β-lithium orthotantalate [C2/c, monoclinic], Re replacing Ta, on 1 of 4 sublattice sites by HSE06 → substitution energy E_sub 5.76 eV
monoclinic WHfBaN₄(100) [P2₁/m, monoclinic], film thickness 10.8 Å by LDA → ionization potential (IP) 4.77 eV
anatase titanium dioxide [I4₁/amd, tetragonal], Au replacing Ti, on 1 of 10 sublattice sites by HLE17 → net spin magnetisation per cell 1 μB, largest local spin magnetic moment μ_spin 0.342 μB
monoclinic CuO₂F₂ [C2/m, monoclinic], Sn replacing Cu, 25% Sn substitution by rVV10 → net spin magnetisation per cell 9 μB, largest local spin magnetic moment μ_spin 0.639 μB
orthorhombic RuWNbTi [Pmmm, orthorhombic], neutral Nb on the Ru site, 32-atom supercell by r2SCAN → average outward displacement of the defect's nearest neighbors 0.047 Å, largest host-atom relaxation distance 0.059 Å
Rb3CrH6 [Fm-3m], (110) surface, 6.2 Å film by HISS → net magnetic moment μ 0.30 μB per atom
monoclinic Ga₃ScY₄C₄O₄ [Pm, monoclinic] by SevenNet-0 (machine-learned potential) → mean atomic volume 14.3 A^3/atom
monoclinic Al₅InAs₆ [Pm, monoclinic] by PET-MAD-S 1.6 (machine-learned potential) → formation energy from the elements -0.57 eV atom⁻¹
MgAgCl3 [P-31m] by r2SCAN → a-axis lattice constant 6.606 Å, unit-cell parameter c 6.086 Å
monoclinic Al₂Ge₂O₇ [P2₁/m, monoclinic], neutral vacant Ge site (site 1 of 2), 44-atom supercell by DD-r2SCANH → calculated HOMO-LUMO energy gap ΔEHL 5.056 eV, net spin magnetisation per cell 0.000 μB, largest local spin magnetic moment μ_spin 0.817 μB
monoclinic GaCl (gallium monochloride) [C2/m, monoclinic], 2D slab, 2-layer by MS0 → calculated energy band gap 1.11 eV
monoclinic AgGaSe₂ (silver gallium selenide) [C2/m, monoclinic] by r2SCAN → mean atomic volume 20.3 A^3/atom [measured: AgGaSe2 (I-42d): volume = 24.42 Å³/atom (diffraction)]
TiSnPtSe6 [P312] by r2SCAN (remark: doubtful: it includes the strain energy of another functional's geometry) → mixing energy relative to Sn₂PtSe₆ and Ti₂PtSe₆ in the P3̄1m structure 51.53 meV per atom
L10 RhTi by LDA (VWN) → calculated energy band gap 0.00 eV [measured: RhTi (phase not stated): band gap = 0 eV (a metal, no gap)]
Ag2In2Se3S [Pc] by r2SCAN → mean atomic volume 27.2 A^3/atom
chalcopyrite magnesium silicon phosphide [I4̄2d, tetragonal], Zr replacing Mg, on 1 of 10 sublattice sites by r2SCAN → net spin magnetisation per cell 1.998 μB, largest local spin magnetic moment μ_spin 0.886 μB
Pb4GeSe5 [I4], (100) surface, 9.5 Å film by PBEsol → surface energy σ 0.32 J/m^2
monoclinic K₂HSBr [P2₁/m, monoclinic], neutral vacant S site, 40-atom supercell by DD-RSH-CAM → calculated maximum gap around the Fermi energy 5.993 eV, calculated HOMO-LUMO energy gap ΔEHL 5.993 eV
monoclinic Bi₂GaIn₆ [C2/m, monoclinic] by HISS → density of states N(E) averaged over approximately EF ± 0.2 eV 0.352 states/eV per atom
monoclinic Sn₂TaS₆ [C2/m, monoclinic] by BEEF-vdW → density of states N(E) averaged over approximately EF ± 0.2 eV 0.191 states/eV per atom
cinnabar-type mercuric oxide, Ir replacing Hg, 8.33% Ir substitution by r2SCAN+rVV10 → a-axis lattice constant 3.607 Å, unit-cell parameter c 8.711 Å, average of the 2 shortest interatomic distances from the doping site 1.955 Å, lattice volume change on a per-atom basis -0.541 %
rhombohedral Hf₂AsP [R3̄m, rhombohedral], Ta replacing Hf, on 1 of 32 sublattice sites by HSE06 → density of states N(E) averaged over approximately EF ± 0.4 eV 0.329 states/eV per atom
rhombohedral AuBa₂O₂Cl [R3̄m, rhombohedral] by SevenNet-0 (machine-learned potential) → bulk elastic modulus 44 GPa
orthorhombic ZnCo₃Y₂Ge₄ [C222, orthorhombic] by r2SCAN → a-axis lattice constant 5.740 Å, cell parameter along the b axis 5.741 Å, unit-cell parameter c 9.872 Å